Calculated properties

| formula | space group | case | method | remark | result | experiment |
|---|---|---|---|---|---|---|
| LaYO3 | R-3 | - | PBEsol | - | calculated smallest direct gap 4.372 eV | - |
| cubic NiAl7 | No. 225 | on the lattice of TiAl7 | PBEsol | - | largest spin moment on one atom 0.000 μB | - |
| triclinic Au2InSn7 | No. 1 | - | PET-OMat-S (machine-learned potential) | - | bulk modulus 51 GPa | - |
| rhombohedral NbW2B6 | No. 166 | - | RPA@r2SCAN | - | energy of formation -0.30 eV/atom | - |
| hexagonal gallium mononitride | - | +2.25% shear strain between [11-20] and [1-100] | HSE06 | - | calculated smallest direct gap 3.132 eV | unstrained GaN (wurtzite, P63mc): band gap = 3.44 eV (300 K) |
| tetragonal Cs2HgSiSe4 | No. 121 | - | r2SCAN | - | energy of formation -0.91 eV/atom | - |
| orthorhombic dipotassium ditelluride | No. 55 | - | r2SCAN | doubtful | static permittivity 11.2 | - |
| VRh3 | Pm-3m | -1.5% uniaxial strain along [111] | MACE-MPA-0 (machine-learned potential) | - | volume 13.8 Å³/atom | unstrained VRh3 (Pm-3m): volume = 13.66 Å³/atom (diffraction) |
| hexagonal niobium(II) sulfide | No. 187 | +2% biaxial strain in the (10-10) plane, other dimensions held | r2SCAN | - | lowest optical phonon at the zone centre (negative if imaginary) 323.6 cm⁻¹ | - |
| trigonal In2Ga4PBi5 | No. 156 | - | HSE06 | - | calculated smallest direct gap 0.217 eV | - |
| La2YSn | P4/mmm | - | HSE12+SOC | - | calculated band gap 0.00 eV | - |
| TiNbMo4 | F-43m | - | MACE-MPA-0 (machine-learned potential) | - | bulk modulus 209 GPa | - |
| monoclinic ordered BaRhSi1.5Ge1.5 | No. 5 | -2.25% uniaxial strain along [001], other dimensions held | PBEsol | - | density of states within about 0.2 eV of the Fermi level 0.407 states/eV per atom; energy relative to the unstrained cell 5.180 meV/atom; uniaxial stress, positive in tension -3.804 GPa | - |
| rhombohedral ordered In0.8Al0.2As0.2Sb0.8 | No. 160 | - | HISS | - | calculated band gap 0.40 eV | - |
| Ba6HfO8 | Fm-3m | - | r2SCAN | - | lowest optical phonon at the zone centre (negative if imaginary) 25.44 cm⁻¹ | - |
| ZrTi2S5Se | Cm | - | r2SCAN+rVV10 | - | density 3.723 g/cm³; mean distance to the nearest neighbour 2.441 Å; lattice constant a 13.34 Å; lattice constant b 3.525 Å; lattice constant c 8.432 Å; β of the conventional cell 106.4 ° | - |
| ZrSiC2 | P3m1 | -2.4% biaxial strain in the (0001) plane | QSGW | - | calculated smallest direct gap 0.786 eV | - |
| tetragonal As3O4I | No. 123 | - | OFR2 | - | density of states within about 0.2 eV of the Fermi level 0.043 states/eV per atom | - |
| HfZrS2Te2 | Cm | -1% biaxial strain in the (100) plane | HSE06+D3(BJ) | - | density of states within about 0.2 eV of the Fermi level 0.067 states/eV per atom; energy relative to the unstrained cell 1.935 meV/atom; mean in-plane stress, positive in tension -1.161 GPa | - |
| monoclinic Ga2AlP2N | No. 8 | - | PBEsol | without LO-TO splitting | top optical phonon 661 cm-1 | - |
| triclinic ordered MgSi0.25Ge0.75N2 | No. 1 | - | r2SCAN | - | hole mass (harmonic mean over directions) 1.790 m_e; highest zone-centre vibration of the computed cell 860.7 cm⁻¹; energy of mixing from MgSiN2 and MgGeN2 in the Pna21 structure 3.733 meV/atom | - |
| D019 Fe3Sn | No. 194 | +1% uniaxial strain along [1-100] | r2SCAN | - | lattice constant a 5.519 Å; lattice constant c 4.343 Å; density 8.355 g/cm³; mean distance to the nearest neighbour 2.542 Å; shortest distance from Sn to its first shell of neighbours 2.737 Å; longest distance from Sn to its first shell of neighbours 2.786 Å | unstrained Fe3Sn (hP8, P63/mmc): a = 5.46 Å |
| trigonal ordered K0.5Li0.5BeAs | No. 164 | - | PBEsol | - | elastic Debye temperature 388.8 K | - |
| Zn2Si2PAs3 | C2 | +1% biaxial strain in the (001) plane | r2SCAN | - | calculated smallest direct gap 1.456 eV | - |
| SrCa2SSe2 | Immm | - | vdW-DF3-opt1 | - | transverse speed of sound in a polycrystal 3.032 km/s; elastic Debye temperature 338.5 K | - |
| monoclinic PdPt7Ge2 | No. 8 | - | optB86b-vdW | - | volume 16.3 Å³/atom | - |
| trigonal In5GaP5As | No. 156 | - | r2SCAN | - | lowest optical phonon at the zone centre (negative if imaginary) 33.73 cm⁻¹ | - |
| trigonal ordered Cd0.125Zn0.875S0.625Se0.375 | No. 156 | - | PET-OMat-S+D3(BJ) (machine-learned potential) | - | volume 21.3 Å³/atom | - |
| Sr3Hf2TiPt6 | Cmmm | - | PET-OMat-S (machine-learned potential) | - | energy of formation -0.88 eV/atom | - |
| monoclinic ordered In0.25Al0.5Ga0.25As0.5Sb0.5 | No. 6 | - | r2SCAN | - | volume 27.3 Å³/atom | - |
| tetragonal VGeO4 | No. 82 | - | PBEsol | - | density of states within about 0.2 eV of the Fermi level 0.441 states/eV per atom; spin polarisation near the Fermi level 99.97 %; shear modulus (Hill average) 10.57 GPa; Young's modulus (Hill average) 26.21 GPa; elastic constant C11 36.25 GPa; elastic constant C12 -5.50 GPa | - |
| tetragonal HfMnAu4 | No. 123 | - | HSE06 | - | bulk modulus 142 GPa | - |